{"formula": "3R-niobium disulphide", "xc": "MS2", "remark": "doubtful: it includes the strain energy of another functional's geometry", "E_form [eV per atom]": -1.1, "lab value": "NbS2 (phase not stated): formation enthalpy -356 kJ/mol (298.15 K)"}
{"formula": "SrCaVTaO6", "sg": "Pmmm, no. 47", "xc": "r²SCAN", "remark": "doubtful: it includes the strain energy of another functional's geometry", "E_form [eV per atom]": -3.2}
{"formula": "FeMn", "sg": "P4/mmm, no. 123", "xc": "PET-OMat-S (machine-learned potential)", "E_form [eV per atom]": 0.0}
{"formula": "Li2CuAgGa4S8", "sg": "Amm2", "xc": "PBE+D3(BJ)", "remark": "doubtful: it includes the strain energy of another functional's geometry", "E_form [eV per atom]": -0.8}
{"formula": "TiSnS2Se2", "sg": "Pm", "xc": "PET-OMAD-S (machine-learned potential)", "remark": "doubtful: it includes the strain energy of another functional's geometry", "E_form [eV per atom]": -0.8}
{"formula": "LiGaSeS", "sg": "Cm, no. 8", "xc": "PET-OMAD-S (machine-learned potential)", "E_form [eV per atom]": -0.9}
{"formula": "rock-salt caesium chloride", "xc": "PET-MAD-S 1.6 (machine-learned potential)", "E_form [eV per atom]": -2.3, "lab value": "CsCl (Pm-3m): formation enthalpy -443.1 kJ/mol (298.15 K, evaluated thermochemical data)"}
{"formula": "beta-gallium(II) selenide", "xc": "PBE+D3", "remark": "doubtful: it includes the strain energy of another functional's geometry", "E_form [eV per atom]": -0.6, "lab value": "GaSe (P-6m2): formation enthalpy -159 kJ/mol, or -0.824 eV/atom (298 K)"}
{"formula": "calcium acetylide-II", "xc": "PET-MAD-S 1.6+D3(BJ) (machine-learned potential)", "E_form [eV per atom]": -0.2, "lab value": "CaC2 (C11, I4/mmm): formation enthalpy -59.8 kJ/mol (298 K)"}
{"formula": "SnPbGe2", "sg": "Pm, no. 6", "xc": "AM05", "remark": "doubtful: it includes the strain energy of another functional's geometry", "E_form [eV per atom]": 0.2}
{"formula": "Sr6GaBiO2", "sg": "P4/mmm, no. 123", "xc": "SevenNet-l3i5 (machine-learned potential)", "E_form [eV per atom]": -1.4}
{"formula": "CdSnI3Br", "sg": "Cm", "case": "sheet, 1 layer", "xc": "rev-vdW-DF2", "E_form [eV per atom]": -0.8}